tetragonal InGa₂AlAs₄ (P4̄m2, #115), -3.6% uniaxial strain along [100] by GGA-PBEsol -> strain energy 10.27 meV/atom, uniaxial stress (tension positive) -3.869 GPa
trigonal SiSn (P3m1, #156), +2% biaxial strain in the (11-20) plane, other dimensions held by GGA-PBE -> DOS near EF (about ±0.2 eV) 0.157 states/eV per atom, strain energy 8.196 meV/atom, average in-plane stress (σxx + σyy)/2 (tensile > 0) 2.248 GPa
orthorhombic Co₂PtNi (Pmmm, #47) by GGA-PBEsol -> atomic volume 12 Å³ per atom
face-centered cubic tin by GGA-PBE -> Fermi-level density of states 0.556 states/eV per atom, mean Fermi speed 14.46 10⁵ m/s, polycrystalline shear modulus in the Voigt-Reuss-Hill approximation 5.83 GPa, Young's modulus E in the Hill approximation 16.77 GPa, c11 47.24 GPa, c12 45.42 GPa; vs experiment: Sn (tetragonal, I41/amd): shear modulus = 20.4 GPa (polycrystal); Sn (β (tetragonal), I41/amd): Young's modulus = 44 GPa
cubic tribarium tungstate (Fm3̄m, #225) by GGA-PBE (remark: doubtful: it includes the strain energy of another functional's geometry) -> formation energy from the elements -2.6 eV atom⁻¹
hexagonal HfSiN₂ (P6̄m2, #187) by GGA-PBE -> theoretical bandgap energy 0.0 eV
wurtzite CdO (P63mc), +1% biaxial strain in the (11-20) plane by GGA-PBEsol -> strain along the (112̄0) plane normal -1.429 %
hexagonal ruthenium aluminide (P6̄m2, #187), on the lattice of AgAl by PET-OMat-S (machine-learned potential) (remark: without LO-TO splitting) -> highest-frequency Γ mode without LO–TO splitting 191 cm⁻¹
cubic sodium molybdate (Fd3̄m, #227), -0.75% biaxial strain in the (111) plane by PET-MAD-S 1.6 (machine-learned potential) -> strain energy 0.480 meV/atom, average in-plane stress (σxx + σyy)/2 (tensile > 0) -0.775 GPa
monoclinic Mo₄S₅Se₃ (Cm, #8), -3.6% biaxial strain in the (100) plane by PBE+D3(BJ) -> largest S–ligand distance in the first coordination shell 2.384 Å, strain along the (100) plane normal 1.405 %
cubic perovskite magnesium metatitanate by GGA-PBEsol -> bulk modulus 194 GPa; vs experiment: MgTiO3 (R-3): bulk modulus = 161 GPa (single crystal, high-pressure single-crystal X-ray diffraction)
LaAlO3 (Imma) by GW (G0W0@PBE) -> theoretical direct band gap 5.370 eV; vs experiment: LaAlO3 (perovskite, R-3c): band gap = 5.6 eV
tetragonal AuGaTe₂ (P4/nmm, #129), +3% biaxial strain in the (001) plane, other dimensions held by GGA-PBE -> DOS near EF (about ±0.2 eV) 0.474 states/eV per atom, average in-plane stress (σxx + σyy)/2 (tensile > 0) 3.681 GPa
trigonal Hf₂Se₃Te (P3m1, #156) by PBE+D3(BJ) -> atomic volume 25 Å³ per atom
orthorhombic BaSrZr₂O₆ (Pmm2, #25) by GGA-PBEsol -> theoretical bandgap energy 3.2 eV
cubic indium(I) oxide (Pn3̄m, #224) by PET-MAD-S 1.6 (machine-learned potential) -> c11 89.54 GPa, c12 57.10 GPa, c44 -1.17 GPa